Simulation summary

| compound | space group | case | method | remark | highest optical phonon frequency at Γ [1/cm] | measured |
|---|---|---|---|---|---|---|
| ordered CdS₀.₂₅Se₀.₇₅ | Pm | -0.8% biaxial strain in the (001) plane | Stillinger-Weber (force field) | without LO-TO splitting | 357 | - |
| LaRhGe | I4₁md | - | DFT (PBEsol) | without LO-TO splitting | 263 | - |
| fluorite-type nickel disilicide | - | +0.75% biaxial strain in the (110) plane | MACE-MPA-0 (machine-learned potential) | without LO-TO splitting | 273 | - |
| B2 PdAl | Pm-3m | +2.4% biaxial strain in the (001) plane | DFT (PBEsol) | doubtful: the k-mesh, or the interpolation on it, may be too coarse; without LO-TO splitting | 229 | - |
| SrMgO2 | P3121 | - | rigid-ion Morse (force field) | without LO-TO splitting | 665 | - |
| ordered In₀.₄Ga₀.₆As₀.₈Sb₀.₂ | R3m | +2% biaxial strain in the (0001) plane | DFT (PBEsol) | without LO-TO splitting | 247 | - |
| MnNi₃S₄ | P4̄3m | -2.25% biaxial strain in the (110) plane | r2SCAN meta-GGA | without LO-TO splitting | 445 | - |
| RbAgO₂ | Pmmm | - | vdW-DF-C09 | without LO-TO splitting | 555 | - |
| Ba₂Sc₂Si₂O | I4/mmm | - | r2SCAN meta-GGA | without LO-TO splitting | 348 | - |
| CsRbLiSb | P2₁/m | - | r2SCAN meta-GGA | without LO-TO splitting | 443 | - |
| Ta₂NbWCu₂ | Cmmm | - | HSE06 hybrid DFT | without LO-TO splitting | 241 | - |
| wurtzite boron phosphide | P6₃mc | +0.8% uniaxial strain along [11-20] | DFT (PBEsol) | without LO-TO splitting | 805 | unstrained BP (zinc blende, F-43m): highest zone-centre phonon = 794 cm⁻¹ (300 K, Raman scattering) |
| SrAuSn | P4/nmm | - | HSE06 hybrid DFT | without LO-TO splitting | 136 | - |
| MgCeCo2P2 | P-3m1 | - | r2SCAN meta-GGA | without LO-TO splitting | 413 | - |
| VIr₂Zn | P4/mmm | -2% biaxial strain in the (001) plane | DFT (PBEsol) | without LO-TO splitting | 291 | - |
| NaHgSbS4 | I-4 | on the lattice of NaHgPS4 | r2SCAN meta-GGA | without LO-TO splitting | 385 | - |